Computed values

At the r²SCAN level, AgSr2NaCl6 (R3) (remark: without LO-TO splitting) shows a highest zone-center phonon frequency of 218 cm⁻¹.
At the PET-OMAD-S (machine-learned potential) level, TiCu2Al (Fm-3m) (+2% biaxial strain in the (110) plane) (remark: without LO-TO splitting) shows a highest zone-center phonon frequency of 290 cm⁻¹.
At the PBEsol level, zinc-blende ZnSe (F-43m) (-3% uniaxial strain along [111]) (remark: without LO-TO splitting) shows a highest zone-center phonon frequency of 218 cm⁻¹. Measurements on unstrained ZnSe (zinc blende, F-43m) find a highest zone-centre phonon of 205 cm⁻¹ (powder, 300 K, Raman scattering).
At the HSE06 level, BiNaF6 (P312) (remark: without LO-TO splitting) shows a highest zone-center phonon frequency of 581 cm⁻¹.
According to vdW-DF3-opt2, Ag2NaRbTe2 (P-3m1) (remark: without LO-TO splitting) has a highest zone-center phonon frequency of 156 cm⁻¹.
According to PET-OMAD-S (machine-learned potential), BiPb2I (R-3m) (remark: without LO-TO splitting) has a highest zone-center phonon frequency of 83 cm⁻¹.
According to WC, Ni3Si (Pm-3m) (+2.25% shear strain between [110] and [001]) (remark: without LO-TO splitting) has a highest zone-center phonon frequency of 350 cm⁻¹.
According to PBEsol, AlScCs2Te4 (C2) (remark: without LO-TO splitting) has a highest zone-center phonon frequency of 335 cm⁻¹.